Simulation summary

1. cubic Sr2RhPaO6 in Fm-3m: HSE06 hybrid DFT calculated minimum direct energy gap 3.96 eV, calculated SOC-corrected band gap 3.87 eV, calculated lowest direct bandgap including spin-orbit interaction 3.89 eV
2. monoclinic CaLaO2I in P2_1/m: HSE06 hybrid DFT calculated minimum direct energy gap 5.06 eV, calculated SOC-corrected band gap 4.81 eV, calculated lowest direct bandgap including spin-orbit interaction 4.81 eV
3. monoclinic Na4ReN3 in Cc: HSE06 hybrid DFT calculated minimum direct energy gap 3.80 eV, calculated SOC-corrected band gap 3.62 eV, calculated lowest direct bandgap including spin-orbit interaction 3.69 eV
4. tetragonal CaAcCr2O8 in I-4m2: HSE06 hybrid DFT calculated minimum direct energy gap 1.70 eV
5. orthorhombic CuMoTeO6 in P2_12_12: r²SCAN+U+rVV10 calculated minimum direct energy gap 2.13 eV, calculated SOC-corrected band gap 2.02 eV
6. orthorhombic YScO3 in Pnma: GW (G₀W₀@r²SCAN) calculated minimum direct energy gap 7.16 eV, Z(VBM) 0.77, Z(CBM) 0.80, calculated SOC-corrected band gap 7.12 eV, calculated lowest direct bandgap including spin-orbit interaction 7.15 eV; vs measured: YScO3 (amorphous): band gap 6.0 eV (film)
7. monoclinic TlSrTiCl6 in Cc: HSE06 hybrid DFT calculated minimum direct energy gap 2.67 eV, calculated SOC-corrected band gap 2.61 eV
8. orthorhombic Cs3RbCl4 in Cmmm: HSE06 hybrid DFT calculated minimum direct energy gap 6.24 eV, calculated SOC-corrected band gap 6.13 eV
9. orthorhombic Tl2PdBr3Cl in Amm2: HSE06 hybrid DFT calculated minimum direct energy gap 2.18 eV, calculated SOC-corrected band gap 1.48 eV, calculated lowest direct bandgap including spin-orbit interaction 2.10 eV
10. tetragonal Cs4AuBrF2 in I4/mmm: HSE06 hybrid DFT calculated minimum direct energy gap 3.54 eV, calculated SOC-corrected band gap 3.23 eV, calculated lowest direct bandgap including spin-orbit interaction 3.23 eV
11. Tl2PaBr4F2 in C2/m: HSE06 hybrid DFT calculated minimum direct energy gap 2.88 eV
12. tetragonal Fr3Cd2Cl7 in I4/mmm: r²SCAN+rVV10 calculated minimum direct energy gap 3.51 eV, calculated SOC-corrected band gap 3.12 eV, calculated lowest direct bandgap including spin-orbit interaction 3.37 eV
13. triclinic C13H10F3NO2 in P-1: HSE06 hybrid DFT calculated minimum direct energy gap 2.52 eV, calculated SOC-corrected band gap 2.36 eV
14. monoclinic Gd3Fe4CmO12 in Pm: HSE06 hybrid DFT calculated minimum direct energy gap 3.64 eV, calculated SOC-corrected band gap 3.16 eV
15. SrSc2Si3O10 in P21/m: HSE06 hybrid DFT calculated minimum direct energy gap 6.83 eV, calculated SOC-corrected band gap 6.79 eV
16. cubic K2TcCl6 in Fm-3m: GW (G₀W₀@r²SCAN) calculated minimum direct energy gap 3.78 eV, calculated SOC-corrected band gap 3.52 eV, Z(VBM) 0.76, Z(CBM) 0.75
17. C15H13NO7S in P-1: r²SCAN+rVV10 calculated minimum direct energy gap 2.34 eV
18. orthorhombic FrNiTiOF5 in Imma: HSE06 hybrid DFT calculated minimum direct energy gap 4.59 eV, calculated SOC-corrected band gap 4.53 eV
19. Tl3UPu2Te6 in C2/m: HSE06 hybrid DFT calculated minimum direct energy gap 1.36 eV
20. monoclinic CsSrVS4 in P2_1/m: HSE06 hybrid DFT calculated minimum direct energy gap 2.55 eV, calculated SOC-corrected band gap 2.43 eV
21. monoclinic AgVI4 in C2/m: HSE06 hybrid DFT calculated minimum direct energy gap 0.45 eV
22. Co3Ti3Te2O16 in Cm: HSE06 hybrid DFT calculated minimum direct energy gap 1.69 eV, calculated SOC-corrected band gap 1.68 eV
23. monoclinic NaClF6 in C2/m: HSE06 hybrid DFT calculated minimum direct energy gap 4.14 eV, calculated SOC-corrected band gap 4.10 eV
24. hexagonal BN in P6_3/mmc: HSE06 hybrid DFT calculated minimum direct energy gap 5.42 eV, calculated SOC-corrected band gap 4.76 eV; vs measured: band gap 6.0 eV (hexagonal); BN (hexagonal (layered), P63/mmc): smallest direct gap 6.42 eV (film, 300 K, photocurrent excitation spectroscopy)